When Ti2HfO6 (#15) is calculated with HSE06, the calculated VBM–CBM gap is 4.04 eV.

Experimentally, Zn2P2S6 (C2/m) has a band gap of 3.5 eV. When Zn2P2S6 (zinc hexathiohypodiphosphate) (#12) is calculated with r2SCAN+rVV10, the calculated VBM–CBM gap is 2.50 eV.

When Ca9Si4O18 (#14) is calculated with HSE06, the calculated VBM–CBM gap is 4.17 eV.

Measurements on IrTi (phase not stated) find a band gap of 0 eV (a metal, no gap). We ran r2SCAN on beta-IrTi (#221) and found that its calculated VBM–CBM gap is 0.00 eV.

We ran HSEsol on Mg2CaLi4Si2N6 (#2) and found that its calculated VBM–CBM gap is 4.24 eV.

We ran HSE06+D3 on Cs7AsS2 (Immm) and found that its calculated VBM–CBM gap is 1.04 eV.

We ran r2SCAN on Hf2O3S (#54) and found that its calculated VBM–CBM gap is 2.58 eV.

When In4GeTe4 (I-4) is calculated with HSE06, the calculated VBM–CBM gap is 1.30 eV.

We ran HSE06 on SnCo2Ti2Te (#115) and found that its calculated VBM–CBM gap is 1.32 eV.

We ran r2SCAN on V8Mg2Li5NaB18F2 (#156) and found that its calculated VBM–CBM gap is 0.00 eV.

We ran HSE06 on TaAg3S4 (#215) and found that its calculated VBM–CBM gap is 2.71 eV.

When NaGdZn6Ni12O32 (P1) is calculated with r2SCAN+U, the calculated VBM–CBM gap is 1.03 eV.

As measured, BAs (F-43m) has a band gap of 1.8 eV (approximate value). When BAs (R3m) is calculated with HSE06+D3, the calculated VBM–CBM gap is 1.87 eV.

We ran r2SCAN+rVV10 on SnGeP4N8 (#7) and found that its calculated VBM–CBM gap is 3.17 eV.

We ran HSE06 on HfCu2K2Te4 (#132) and found that its calculated VBM–CBM gap is 1.96 eV.

We ran DD-RSH-CAM with spin-orbit coupling on Ga5V4O16(PO4)·H2O (P1) and found that its calculated VBM–CBM gap is 8.01 eV.

We ran HSE06 on InLaSbN (#156) and found that its calculated VBM–CBM gap is 0.52 eV.

When Ru4YCs3Si2P2 (#123) is calculated with HSE06, the calculated VBM–CBM gap is 0.00 eV.

When Hf2Co17 (R-3m) is calculated with r2SCAN, the calculated VBM–CBM gap is 0.00 eV.

When Sc6Nb2C7 (Fm-3m) is calculated with HSE06, the calculated VBM–CBM gap is 0.00 eV.

When Al6ON5Cl (Cc) is calculated with r2SCAN+rVV10, the calculated VBM–CBM gap is 3.09 eV.

When α-quartz-type gallium(III) arsenate (#152) is calculated with HSE06, the calculated VBM–CBM gap is 5.41 eV.

When BiBeSiBO6 (Pca21) is calculated with DD-RSH-CAM with spin-orbit coupling, the calculated VBM–CBM gap is 5.59 eV.

When Be3Ba4SiO6N2 (#12) is calculated with r2SCAN+rVV10, the calculated VBM–CBM gap is 3.05 eV.